Calculated properties

RPBE gives AgBiCoCu (P3m1) a net magnetic moment of 0.24 μB per atom. r2SCAN meta-GGA predicts that cubic CoLa2MnO6 has a net magnetic moment of 0.60 μB per atom. Experimentally, CoLa2MnO6 (P21/c) has a saturation moment per atom of 0.568 μB (powder, 5 K, vibrating-sample magnetometry at 5 T).